Simulation summary

## orthorhombic Zr4MgN5 in Immm, orthorhombic, (001)-plane biaxial strain: +3%
DFT-r2SCAN results
maximum distance from Mg to its first-shell neighbors: 2.335 Å
perpendicular strain ε⊥ along the (001) normal: -1.587 %

## CuAl8 in I4/mmm
HISS results
density of states N(E) averaged over approximately EF ± 0.2 eV: 0.272 states/eV per atom

## cubic molybdenum in Im-3m, cubic, (111)-plane biaxial strain: -1.5%
r2SCAN-L results
average volume per atom: 15.6 Å^3/atom
measured: unstrained Mo (Im-3m): volume 15.58 Å³/atom (diffraction)

## tetragonal HfTl2MgTe4 in P4/nbm, tetragonal
DFT-r2SCAN results
density: 6.824 g/cm^3
average distance from each atom to its closest neighbor: 2.959 Å
cell parameter a: 8.751 Å
unit-cell parameter c: 7.130 Å